Compound & Space group & System & experiment & Theory & Remark & Result \\
\hline
Al2Cr2V3 & R-3m & - & - & PBEsol & - & lattice constant a 4.217 Å; lattice constant c 17.70 Å \\
Pt12W & Im-3 & (001) surface plane, 7.4-Å-thick slab & - & PBEsol & - & work function 5.7 eV \\
InGa5Al2P8 & Pm & neutral Ga vacancy (site 3 of 5), 32-atom cell & - & HSE06 & - & calculated widest gap near the Fermi level 1.671 eV; calculated gap between filled and empty levels 0.000 eV \\
orthorhombic GeS & Pnma & Sb substituting for Ge, 1 in 16 & undoped GeS (Pnma): band gap = 1.59 eV (single crystal, room-temperature absorption) & HSE06 & - & calculated widest gap near the Fermi level 1.036 eV; calculated gap between filled and empty levels 0.000 eV \\
CoLa2Si & R3m & (11-20) surface plane, 4.0-Å-thick slab & - & HISS & - & calculated band gap 0.0 eV \\
AsGa5NP3 & R3m & (11-20) surface plane, 5.6-Å-thick slab & - & PBEsol & - & ionization potential 5.2 eV \\
CuPd2Zr & I4/mmm & (100) surface plane, 7.9-Å-thick slab & - & r2SCAN & - & density of states within about 0.2 eV of the Fermi level 0.885 states/eV per atom \\
CaCs4F5 & I4/m & - & - & SCAN+rVV10 & - & density of states within about 0.4 eV of the Fermi level 0.149 states/eV per atom \\
BC2W2 & Imm2 & - & - & r2SCAN & - & density of states within about 0.4 eV of the Fermi level 0.409 states/eV per atom \\
α-cristobalite AlO4P & - & zinc-for-aluminum substitution, site fraction 1/4 & - & r2SCAN & - & net spin moment of the cell 1 μB; largest spin moment on one atom 0.129 μB \\
CdS5SeZn5 & P2 & - & - & Stillinger-Weber (force field) & - & volume 21 Å³ per atom \\
Sc2ZrN3 & P-3m1 & - & - & PBEsol & - & volume 11 Å³ per atom \\
AlC2SiTi4 & P-6m2 & neutral carbon self-interstitial, supercell size: 32 atoms & - & r²SCAN+rVV10 & - & density of states within about 0.4 eV of the Fermi level 0.412 states/eV per atom \\
W3Si4 & I4/mmm & (100) surface, 7.9 Å film & - & BLYP & doubtful: it includes the strain energy of another functional's geometry & surface energy 2.1 J/m² \\
HfPt6Ag & P4/mmm & neutral Hf vacancy, 32-atom cell & - & PBEsol & - & density of states within about 0.4 eV of the Fermi level 0.854 states/eV per atom \\
Au2CuTa & - & (110)-oriented slab, film thickness ~8 Å & - & PBEsol & - & work function 4.7 eV \\
C15 Cr2Ta & - & scandium-for-tantalum substitution, site fraction 1/8 & - & HSE06 & - & density of states within about 0.4 eV of the Fermi level 0.488 states/eV per atom \\
Al4NP3 & R3m & - & - & PBEsol & - & lowest optical phonon at the zone centre (negative if imaginary) 78.07 cm⁻¹ \\
Cd2HgMg2S5 & Cm & - & - & PBEsol & without LO-TO splitting & top optical phonon 354 cm⁻¹ \\
AlNb2PtW4 & Pm & - & - & PET-OMat-S (machine-learned potential) & - & shear modulus (Hill average) 98.55 GPa; Young's modulus (Hill average) 258.6 GPa; highest zone-centre vibration of the computed cell 323.4 cm⁻¹; energy of mixing from W6PtAl and Nb6PtAl in the Pm-3 structure -8.131 meV/atom; Poisson's ratio (Hill average) 0.312; longitudinal speed of sound in a polycrystal 4.992 km/s \\
Ni7Si & Fm-3m & - & - & r²SCAN+rVV10 & - & density of states within about 0.4 eV of the Fermi level 0.906 states/eV per atom; spin polarisation near the Fermi level -57.76 %; largest spin moment on one atom 0.827 μB \\
Al8Au & I4/mmm & (001) surface plane, 8.0-Å-thick slab & - & LDA & doubtful: it includes the strain energy of another functional's geometry & surface energy 1.1 J/m² \\
Cd2Te7Zn5 & R3m & - & - & HSE12 & - & calculated widest gap near the Fermi level 2.085 eV; calculated gap between filled and empty levels 2.085 eV \\
BaSb2Sn4 & R-3m & neutral missing tin atom (4-fold site), supercell size: 28 atoms & - & PBEsol & doubtful & density of states within about 0.4 eV of the Fermi level 0.418 states/eV per atom \\
NO5Sc5 & C2/m & - & - & PBEsol & - & volume 11 Å³ per atom \\
CsIn5S8 & C2/m & chlorine-for-sulfur substitution (site 3 of 4), x_Cl = 4.17% & - & HSE06 & - & calculated widest gap near the Fermi level 2.209 eV; calculated gap between filled and empty levels 0.000 eV \\
Se6TaTe2W3 & Pmm2 & bismuth-for-selenium substitution (site 1 of 3), x_Bi = 8.33% & - & HSE12s & - & density of states within about 0.4 eV of the Fermi level 0.334 states/eV per atom \\
Cl2KTl & R3m & (11-20) surface plane, 10.8-Å-thick slab & - & SevenNet-l3i5 (machine-learned potential) & - & surface energy 0.1 J/m² \\
BC4CsN4 & C2/c & neutral missing carbon atom, supercell size: 40 atoms & - & HSE06 & - & calculated widest gap near the Fermi level 5.251 eV; calculated gap between filled and empty levels 5.251 eV; net spin moment of the cell 2 μB; largest spin moment on one atom 1.165 μB \\
Ba2Ge2Mg6Si & Amm2 & - & - & LDA & doubtful: it includes the strain energy of another functional's geometry & energy of formation -0.3 eV per atom \\
Ga3GeSr2Zn4 & C222 & neutral gallium on the zinc site (site 3 of 3), supercell size: 30 atoms & - & r2SCAN & - & mean outward shift of the defect site's first shell of neighbours 0.032 Å; largest shift of a host atom 0.042 Å \\
Ba2MgSn6 & P-3m1 & - & - & PBEsol & - & lowest optical phonon at the zone centre (negative if imaginary) 55.61 cm⁻¹ \\